First-principles data

double perovskite Ba₂ZnMoO₆ | revPBE | cell volume per atom: 14.0 Å^3/atom
TaSbO₅ (I4mm) | GGA-PBEsol (remark: doubtful) | hole effective mass mh* harmonically averaged over directions: 1.477 m0
half-Heusler YNiBi (F-43m) | PET-OMat-S (machine-learned potential) (remark: without LO-TO splitting) | ω_max(Γ): 174 cm^-1
Ag (Fm3̄m) | SCAN | cell volume per atom: 17.1 Å^3/atom [experiment: volume = 17.05 Å³/atom (293 K, diffraction)]
ordered Hf₀.₆Zr₀.₄N (C2/m), +4.5% (001) biaxial strain, out-of-plane dimension fixed | GGA-PBE | calculated electronic band gap: 0.00 eV
ordered SrHf₀.₅Zr₀.₅O₃ (I4/m) | HSE06@PBE | calculated electronic band gap: 5.65 eV
Co₂IrPd₂Si₅ (P4mm) | GGA-PBEsol | calculated density: 8.938 g cm⁻³ | average nearest-neighbor distance: 2.470 angstrom | unit cell dimension a: 2.847 angstrom | length of lattice vector c: 15.21 angstrom | average nearest-neighbor distance at the 13-coordinate Ir site: 2.681 angstrom
perovskite RbMnF₃ (Pm3̄m) | LDA (remark: not the ground state) | magnetization M: 1.00 μB per atom
K2NiF4-type Sr₂MnO₄, -2% [110] uniaxial strain | r²SCAN | avg. transverse strain εT: 0.458 %
YSc₂In₂N₅ (R3̄m), +1% [11̄00] uniaxial strain | MACE-MPA-0+D3(BJ) (machine-learned potential) | cell volume per atom: 12.4 Å^3/atom
ScCu₂ (I4/mmm) | GGA-PBE | unit cell dimension a: 3.299 angstrom | length of lattice vector c: 8.342 angstrom | calculated density: 6.294 g cm⁻³ | average nearest-neighbor distance: 2.686 angstrom
LaFe₃B₄O₁₂ (R32), -0.75% (0001) biaxial strain | GGA-PBEsol (remark: not the ground state; doubtful) | effective mass of electrons: 7.57 m0
YScInN3 (I4mm), -2% biaxial strain in the (100) plane | HSE03 | calculated Eg^dir: 1.415 eV
LiCl (P63mc) | GGA-PBE | total energy with respect to the NaCl-type structure: -23.46 meV per atom
HfSn2GeO8 (Cmm2), -1.5% uniaxial strain along [100] | MACE-MPA-0 (machine-learned potential) | strain energy per atom: 2.564 meV per atom | σ_uniaxial (tensile > 0): -4.662 GPa
gray selenium (Se), -1.6% (0001) biaxial strain | PBEsol+D3 | cell volume per atom: 23.2 Å^3/atom [experiment: unstrained Se (P3121): volume = 27.26 Å³/atom (diffraction)]